DFT results

Cl3 Cs2 I3 Sn1 [Fmm2]
functional: DFT (PBE)
electron effective mass m*: 0.42 mₑ

Co3 Fe8 Mn4 Ni1 [I4mm]
functional: SevenNet-l3i5 (machine-learned potential)
remark: doubtful: it relaxed to a cell whose proportions differ from the given one's by over 8%
highest phonon frequency at q = 0 for the cell used in the calculation: 340.9 1/cm
alloy formation enthalpy from the P4mm parent compounds MnFe<sub>2</sub>Co and MnFe<sub>2</sub>Ni: 0.616 meV per atom

Ga1 In1 Pt1 [F-43m], zinc at the indium position (Zn<sub>In</sub>), site fraction 1/8
functional: DFT (PBEsol)
a: 6.138 Å
average distance from the impurity site to the 4 nearest atoms: 2.582 Å
relative change in mean atomic volume: -1.366 %

Se1 Te1 W1, neutral missing tellurium atom (V<sub>Te</sub>) in a sheet, 36-atom supercell
functional: HSE06 hybrid DFT
remark: doubtful
CBM depth below vacuum: 3.67 eV

1T-SnS<sub>2</sub>, sheet, 2 layers thick
functional: r²SCAN+D3(BJ)
calculated E<sub>g</sub>^dir: 2.150 eV
experiment: bulk SnS2 (CdI2 type, P-3m1): smallest direct gap 2.88 eV (single crystal, forbidden direct transitions, optical absorption)

Cl1 Cs1, (110) film, ~14 Å thick, outermost Cl replaced by I
functional: r²SCAN+D4
CBM depth below vacuum: 1.47 eV

Co, (0001) film, ~10 Å thick, outermost Co replaced by Pd
functional: DFT (PBE)
magnetic moment: 1.09 μB per atom

Ti2SiGe [P-6m2], (010) surface, 7.0 Å film
functional: DFT (PBE)
electronic DOS in a window of about ±0.2 eV centered on the Fermi energy: 1.059 states/eV per atom

Bi2 Ni3 Sn2 [C2/m], (0 0 1) face, slab thickness = 15.7 Å
functional: vdW-DF
workfunction: 3.91 eV

Pd2 Se2 Te4 Ti1 [P3m1]
functional: PBE+D3(BJ)
electronic DOS in a window of about ±0.2 eV centered on the Fermi energy: 0.523 states/eV per atom

ordered In<sub>0.5</sub>Ga<sub>0.5</sub>Sb [P3m1], (11-20) face, slab thickness = 8.9 Å
functional: DFT (PBEsol)
VBM depth below vacuum: 4.80 eV

Bi1 Br5 I1 Sb1, sheet
functional: DFT-LDA
remark: doubtful: it includes the strain energy of another functional's geometry
mixing energy relative to isostructural BiSbI<sub>6</sub> and BiSbBr<sub>6</sub> sheets: 1.654 meV per atom

Co1 Cu1 Ni1 [P3m1], (11-20) face, slab thickness = 3.7 Å
functional: DFT (PBEsol)
mean nearest-neighbor separation: 2.337 Å
vertical distance between the film's topmost and bottommost nuclei: 2.453 Å
minimum nearest-neighbour distance: 2.171 Å

ordered Ga<sub>0.5</sub>Al<sub>0.5</sub>N [R-3m], (11-20) face, slab thickness = 7.3 Å
functional: DFT (PBE)
workfunction: 4.62 eV

rock-salt AlN, (0 0 1) face, slab thickness = 6.1 Å
functional: DFT (PBEsol)
mean nearest-neighbor separation: 2.008 Å
vertical distance between the film's topmost and bottommost nuclei: 4.129 Å
minimum nearest-neighbour distance: 1.994 Å

η-TiNi3 [P63/mmc], (0001) surface, 18.7 Å film
functional: DFT (PBEsol)
workfunction: 4.65 eV

Fe1 Mn1 O8 S2 [C2/m]
functional: HSE06 hybrid DFT
remark: doubtful: it includes the strain energy of another functional's geometry
alloy formation enthalpy from the Cmcm parent compounds MnSO<sub>4</sub> and FeSO<sub>4</sub>: -0.348 meV per atom

B2 C3 Th3 [P2/m], oxygen at the boron position (O<sub>B</sub>), site fraction 1/8
functional: r2SCAN meta-GGA
electronic DOS in a window of about ±0.4 eV centered on the Fermi energy: 0.293 states/eV per atom

Al2 In2 N3 P1 [Pmm2]
functional: r2SCAN meta-GGA
a: 3.425 Å
b-axis length: 3.534 Å
c: 9.849 Å

B1 O4 Sb1 [I-4]
functional: DFT (PBEsol)
V/N: 13.2 Å³ per atom

alpha-Bi<sub>2</sub>Pd
functional: DFT (PBE)
V/N: 26.2 Å³ per atom
experiment: volume 24.95 Å³/atom (diffraction)

Co4 Pd3, (100) film, ≈10-Å-thick layer, film plane {211} in the underlying cubic frame, outermost Pd exchanged for Ni
functional: DFT-LDA
electronic DOS in a window of about ±0.2 eV centered on the Fermi energy: 1.196 states/eV per atom
electron spin polarization in an energy window around E<sub>F</sub>: -74.42 %
largest atomic spin magnetic moment: 1.746 μB

ordered GaP<sub>0.75</sub>As<sub>0.25</sub> [R3m], tin at the phosphorus position (Sn<sub>P</sub>) (site 1 of 3), site fraction 1/12
functional: DFT (PBE)
remark: doubtful: it includes the strain energy of another functional's geometry
energy of substitution: 1.96 eV

fcc Fe [Fm-3m], (110) surface, 9.9 Å film
functional: EAM (force field)
specific surface energy: 2.38 J/m2
experiment: Fe (γ, Fm-3m): mean surface energy 2.1 J/m² (polycrystal)

Ge1 Si1 Ti1 [Fdd2], (1 0 0) face, slab thickness = 3.7 Å
functional: r2SCAN meta-GGA
electronic DOS in a window of about ±0.2 eV centered on the Fermi energy: 0.534 states/eV per atom

Ba1 F6 Ge1 [R-3m], (11-20) face, slab thickness = 3.7 Å
functional: HSE06@PBE
calculated band gap E<sub>g</sub>: 8.15 eV

Cd1 Cl1 Mg1 O5 Zn4 [P1], long dopant–dopant distance
functional: rVV10
remark: doubtful: it includes the strain energy of another functional's geometry
E<sub>int</sub> of the pair (< 0 for attraction): 0.091 eV

Mo1 S1 Se1, chlorine at the selenium position (Cl<sub>Se</sub>) in a sheet, dopant: Cl, 25%
functional: DFT (PBEsol)
remark: doubtful
workfunction: 4.00 eV

Sn2 W1 [P6<sub>2</sub>22], (0001) face, slab thickness = 7.5 Å
functional: r2SCAN meta-GGA
workfunction: 4.24 eV

Al1 N2 O1 Ta1 [Cc], neutral missing aluminum atom (V<sub>Al</sub>), 40-atom cell, chemical potentials of the pure elements
functional: r2SCAN meta-GGA
remark: doubtful: it includes the strain energy of another functional's geometry
formation energy: 11.15 eV

As1 P1 Sn1 Zn1 [Pmm2], cadmium at the zinc position (Cd<sub>Zn</sub>), site fraction 1/8
functional: PW91
calculated electronic gap between occupied and empty levels: 0.000 eV

AuBr [P42/ncm], sheet, 3 layers
functional: PBE+D3(BJ)
electron effective mass m*: 0.65 mₑ